First-principles data

r2SCAN predicts that MoCeSi in Pmmn, no. 59 has a crystal density of 7.08 g cm⁻³, an energy above the convex hull of competing phases of 57 meV atom⁻¹, an atomization energy per atom of 5.21 eV per atom and an electronic density of states at the Fermi level N(E$_F$) of 1.15 per eV per atom.

r2SCAN predicts that potassium aluminate (KAlO$_2$) in I$\bar{4}$2d, no. 122 has a volume of 14.4 Å^3/atom. In the lab, KAlO2 (Pbca) shows a volume of 14.35 Å³/atom (300 K, diffraction).

r2SCAN+U+rVV10 predicts that NbMnBa$_2$O$_6$ in I4/mmm, no. 139 has a net spin moment of 0.00 μB per atom.

PBEsol gives CoThH$_3$ in Cmcm, no. 63 a maximum on-site magnetic moment of 0.81 Bohr magnetons, a saturation magnetisation μ_0M_s of 0.00 T, an abs(P(E$_F$)) of 0.0 % and a min(E$_{non}$-FM) − E$_{FM}$ of -18 meV per magnetic atom.

HSEsol gives Al$_2$BaTe$_4$ in P4/nbm, no. 125 a calculated smallest valence-to-conduction band separation at the same k-point of 2.23 eV, a calculated SOC-corrected band gap of 1.96 eV, a crystal density of 4.87 g cm⁻³ and an energy above the convex hull of competing phases of -77 meV atom⁻¹.

r2SCAN+U gives MgV(BO3)2 in R-3 a bulk modulus K of 162 GPa.

r2SCAN+D4 gives Pt2AuS2Cl2 in C2/m a net spin moment of 0.00 μB per atom.

r2SCAN+rVV10 gives VNaCs$_2$Te$_4$ in C2, no. 5 a net spin moment of 0.00 μB per atom.

r2SCAN predicts that Be$_2$BaAs$_2$ in P$\bar{3}$m1, no. 164 has a volume of 20.7 Å^3/atom.

PBE predicts that KCaBi in P4/nmm has a volume of 41.6 Å^3/atom.

r2SCAN+U predicts that Cs3V7O16 in P1 has an E$_{form}$ of -2.42 eV per atom.

r2SCAN gives cubic perovskite rubidium calcium chloride an E$_{form}$ of -2.57 eV per atom.

HSE06 gives Ta$_2$Nd$_2$O$_7$Cl$_2$ in C2/m, no. 12 a volume of 14.7 Å^3/atom.

PBE gives ZnRu$_2$Np in R$\bar{3}$m, no. 166 an E$_{form}$ of 0.04 eV per atom.

r2SCAN+rVV10 predicts that Hf$_3$TeSe$_6$ in P2$_1$/m, no. 11 has a crystal density of 7.42 g cm⁻³, an energy above the convex hull of competing phases of 48 meV atom⁻¹ and an atomization energy per atom of 5.22 eV per atom.

r2SCAN+rVV10 predicts that LaZnSb2 in P4/nmm has a bulk modulus K of 58 GPa.